Calculated properties

Task: estimate the PET-OMat-S+D3(BJ) (machine-learned potential) result for ordered GaP0.8As0.2 (space group Imm2, no. 44).
Answer: B0 78 GPa

Task: estimate the PET-OMat-S (machine-learned potential) result for ZrCrN2 (space group P-3m1, no. 164) (remark: not the ground state).
Answer: B0 216 GPa

Task: estimate the PET-OMat-S (machine-learned potential) result for ThRu2Ga2 (space group I4/mmm, no. 139).
Answer: B0 137 GPa

Task: estimate the LAK result for wolfram (W) (space group Im-3m, no. 229).
Answer: B0 306 GPa
When W (Im-3m) is measured, the bulk modulus is 308 GPa (bcc).

Q: What does r2SCAN give for Cd4TeSe2S (space group P-42m, no. 111)?
A: The B0 is 51 GPa.

Task: estimate the PET-OMAD-S (machine-learned potential) result for InBiTe (space group P3m1, no. 156).
Answer: B0 41 GPa

Q: What does LAK give for alpha-Mg3Bi2 (space group P-3m1)?
A: The B0 is 34 GPa.
In the lab, Mg3Bi2 (P-3m1) shows a bulk modulus of 38.4 GPa (resonant ultrasound spectroscopy).

Q: What does PET-MAD-S 1.6 (machine-learned potential) give for Pb2Sn8Se5Te5 (space group Cm, no. 8)?
A: The B0 is 32 GPa.

Task: estimate the SevenNet-l3i5 (machine-learned potential) result for Cs2SnGeI6 (space group P4/m, no. 83).
Answer: B0 13 GPa

Task: estimate the RPBE result for rock-salt HfN (space group Fm-3m).
Answer: B0 258 GPa
When it is measured, the bulk modulus is 306 GPa (rock salt, from single-crystal elastic constants).

Q: What does PET-OMAD-S+D3(BJ) (machine-learned potential) give for zinc-blende cadmium(II) sulfide?
A: The B0 is 65 GPa.
Measurements on CdS (P63mc) find a bulk modulus of 64.3 GPa.

Q: What does EAM (force field) give for Fe2Co3PtNi6 (space group Pm, no. 6)?
A: The B0 is 177 GPa.

Q: What does MACE-MPA-0+D3(BJ) (machine-learned potential) give for LiCaHSnO4 (space group P21, no. 4)?
A: The B0 is 73 GPa.

Q: What does optB88-vdW give for niobium metal (Nb) (space group Im-3m, no. 229)?
A: The B0 is 174 GPa.
As measured, it has a bulk modulus of 169 GPa (bcc).

Task: estimate the PET-OMat-S (machine-learned potential) result for h-tungstic oxide (space group P6/mmm, no. 191).
Answer: B0 169 GPa
Measurements on WO3 (P21/c) find a bulk modulus of 27 GPa.

Q: What does PBE give for TaSiC2 (space group P-4m2, no. 115)?
A: The B0 is 193 GPa.

Task: estimate the r2SCAN+rVV10 result for GeH (space group P-3m1) (on the lattice of SiH).
Answer: B0 33 GPa

Q: What does WC give for GaAl3 (space group Cmmm)?
A: The B0 is 76 GPa.

Q: What does PET-MAD-S 1.6 (machine-learned potential) give for KTlIn2C2 (space group P-6m2, no. 187)?
A: The B0 is 49 GPa.

Task: estimate the PBE result for beta-AgLi (space group Pm-3m, no. 221).
Answer: B0 42 GPa

Q: What does PET-OMAD-S+D3(BJ) (machine-learned potential) give for lithium metatantalate (LiTaO3) (space group P4/mbm, no. 127)?
A: The B0 is 163 GPa.
As measured, LiTaO3 (trigonal, R3c) has a bulk modulus of 126.36 GPa (298 K, Hill average of measured adiabatic single-crystal elastic constants).

Task: estimate the SevenNet-0 (machine-learned potential) result for Ga2LuAlO6 (space group R3, no. 146).
Answer: B0 176 GPa

Task: estimate the AM05 result for Hg4SSe3 (space group P3m1).
Answer: B0 53 GPa

Q: What does PET-OMat-S (machine-learned potential) give for MoRuSe2Te2 (space group P2/m, no. 10)?
A: The B0 is 94 GPa.

Task: estimate the PET-OMat-S (machine-learned potential) result for Cd2ZnSe2Te (space group Immm).
Answer: B0 55 GPa

Task: estimate the MACE-MPA-0 (machine-learned potential) result for iron(III) arsenate (FeAsO4) (space group Cmcm, no. 63).
Answer: B0 84 GPa

Task: estimate the PW91 result for strontium dibromide (SrBr2) (space group Fm-3m, no. 225) (using the SrCl2 cell parameters).
Answer: B0 61 GPa

Task: estimate the optB88-vdW result for KSb2 (space group Fd-3m, no. 227) (using the KBi2 cell parameters).
Answer: B0 21 GPa

Q: What does PBE give for HgCl2 (space group I-42d) (remark: doubtful: it relaxed to a cell whose proportions differ from the given one's by over 8%)?
A: The B0 is 3 GPa.

Q: What does MACE-MPA-0 (machine-learned potential) give for CoFe2Ni (space group Pmm2, no. 25)?
A: The B0 is 162 GPa.

Task: estimate the PBE result for CsAu3O2 (space group P-3m1).
Answer: B0 9 GPa

Task: estimate the MACE-MPA-0 (machine-learned potential) result for Ga6O (space group R-3m, no. 166).
Answer: B0 41 GPa